Simulation summary

Task: estimate the MGGAC result for HfZrGe2O8 (I-4m2) (+3% biaxial strain in the (100) plane).
Answer: theoretical E$_{g}$ (direct) 5.052 eV

Task: estimate the r²SCAN+D3(BJ)-ATM result for BeCdO$_{2}$ (No. 122) (at 12 GPa).
Answer: theoretical E$_{g}$ (direct) 2.254 eV

Measurements on SiO2 (P42/mnm) find an optical gap of 8.75 eV (single crystal, 290 K, optical absorption threshold).
Task: estimate the GLLB-SC result for β-cristobalite SiO$_{2}$ (No. 122).
Answer: theoretical E$_{g}$ (direct) 10.34 eV

Q: What does HLE17 give for Mg$_{4}$O$_{3}$F$_{2}$ (No. 12)?
A: The theoretical E$_{g}$ (direct) is 5.560 eV.

Q: What does DFT (PBEsol) give for BaSrMgMoO6 (F-43m) (at 20 GPa)?
A: The theoretical E$_{g}$ (direct) is 2.329 eV.

Task: estimate the GW (G0W0 from PBE) result for K$_{2}$ZrBr$_{5}$I (No. 107).
Answer: theoretical E$_{g}$ (direct) 4.533 eV

Q: What does r²SCAN+D3(BJ) give for ordered MgS$_{0.4}$Te$_{0.6}$ (No. 119)?
A: The theoretical E$_{g}$ (direct) is 3.003 eV.

In the lab, Ag3AuSe2 (I4132) shows a band gap of 0.9 eV (powder, diffuse reflectance).
Task: estimate the HSEsol result for Ag$_{3}$AuSe$_{2}$ (No. 166).
Answer: theoretical E$_{g}$ (direct) 2.350 eV

Task: estimate the revTPSS result for Ga4AlP5 (I-4) (on the lattice of Ga4AlAs5).
Answer: theoretical E$_{g}$ (direct) 1.376 eV

Task: estimate the r2SCAN meta-GGA result for Ga$_{2}$AlNAs$_{2}$ (No. 119) (at 10 GPa).
Answer: theoretical E$_{g}$ (direct) 0.524 eV

Task: estimate the r2SCAN meta-GGA result for Na$_{3}$VS$_{2}$Se$_{2}$ (No. 35).
Answer: theoretical E$_{g}$ (direct) 2.106 eV

Task: estimate the MS-B86bl result for AlPbO$_{3}$ (No. 162) (on the lattice of AlGeO3).
Answer: theoretical E$_{g}$ (direct) 1.309 eV

Q: What does r2SCAN meta-GGA give for NaRbZnS2 (P3m1)?
A: The theoretical E$_{g}$ (direct) is 1.442 eV.

Q: What does HSE06 hybrid DFT give for ordered Mg$_{0.5}$Zn$_{0.5}$S (No. 160) (-4.5% biaxial strain in the (0001) plane, other dimensions held)?
A: The theoretical E$_{g}$ (direct) is 3.996 eV.

Task: estimate the TASK result for Zn$_{6}$PbS$_{6}$Se (No. 160) (on the lattice of Zn6HgS6Se).
Answer: theoretical E$_{g}$ (direct) 2.143 eV

Q: What does r2SCAN meta-GGA give for NaMg$_{4}$As$_{3}$ (No. 166)?
A: The theoretical E$_{g}$ (direct) is 1.460 eV.

As measured, GaAl2N3 (alloy, P63mc) has a band gap of 4.87 eV (film, optical transmittance and reflectance).
Task: estimate the GW (G0W0 from r²SCAN) result for GaAl$_{2}$N$_{3}$ (No. 71) (-0.75% biaxial strain in the (010) plane).
Answer: theoretical E$_{g}$ (direct) 4.711 eV

In experiments on GaP0.25As0.75 (alloy, F-43m), the band gap is 1.72 eV (film, photoluminescence).
Q: What does HISS give for ordered GaP$_{0.25}$As$_{0.75}$ (No. 156)?
A: The theoretical E$_{g}$ (direct) is 1.803 eV.

Q: What does r2SCAN meta-GGA give for MgCdZn4S6 (Pmm2)?
A: The theoretical E$_{g}$ (direct) is 2.467 eV.

Experimentally, unstrained ZnIn2Se4 (alloy, I-42m) has a smallest direct gap of 1.82 eV.
Task: estimate the HSE06 hybrid DFT result for ZnIn$_{2}$Se$_{4}$ (No. 111) (+1% biaxial strain in the (001) plane).
Answer: theoretical E$_{g}$ (direct) 1.779 eV, E$_{strain}$ 0.935 meV/atom and mean biaxial stress (tension positive) 0.528 GPa

Task: estimate the HSE06 hybrid DFT result for Sr2MgI6 (C2/m).
Answer: theoretical E$_{g}$ (direct) 4.182 eV and hole effective mass (harmonic mean over directions) 0.766 m_e

Task: estimate the HSE06 hybrid DFT result for Sr2GeO4 (Ama2).
Answer: theoretical E$_{g}$ (direct) 4.971 eV

Q: What does r²SCANh give for RbScCdF$_{6}$ (No. 149)?
A: The theoretical E$_{g}$ (direct) is 7.025 eV.

Q: What does TASK give for SrP (No. 189)?
A: The theoretical E$_{g}$ (direct) is 1.951 eV.

Q: What does HLE17 give for ordered In$_{0.5}$Al$_{0.25}$Ga$_{0.25}$S (No. 8)?
A: The theoretical E$_{g}$ (direct) is 2.044 eV.

Q: What does HSE06+D3 give for LaFClI (No. 160) (-0.75% biaxial strain in the (0001) plane)?
A: The theoretical E$_{g}$ (direct) is 4.160 eV, the E$_{strain}$ is 1.383 meV/atom and the mean biaxial stress (tension positive) is -0.956 GPa.

Q: What does ωB97X give for LiInSn2O6 (R3)?
A: The theoretical E$_{g}$ (direct) is 8.269 eV.

In experiments on CdS (P63mc), the band gap is 2.41 eV.
Q: What does HSE06+D3(BJ) give for CdS (P3221) (remark: doubtful)?
A: The theoretical E$_{g}$ (direct) is 2.014 eV.

Q: What does MN15 give for MgZn$_{2}$SeTe$_{2}$ (No. 44) (+2.25% shear strain between [100] and [010])?
A: The theoretical E$_{g}$ (direct) is 3.487 eV.

When MgZnO2 (alloy, P63mc) is measured, the band gap is 4.5 eV (film).
Q: What does HSE06 hybrid DFT give for MgZnO2 (C2/c)?
A: The theoretical E$_{g}$ (direct) is 4.297 eV.

Task: estimate the HSE06 hybrid DFT result for ordered Cd$_{0.5}$Hg$_{0.5}$S$_{0.25}$Se$_{0.75}$ (No. 156).
Answer: theoretical E$_{g}$ (direct) 0.559 eV and hole effective mass (harmonic mean over directions) 0.171 m_e

Task: estimate the HSE06 hybrid DFT result for Al3P2As (P3m1).
Answer: theoretical E$_{g}$ (direct) 3.271 eV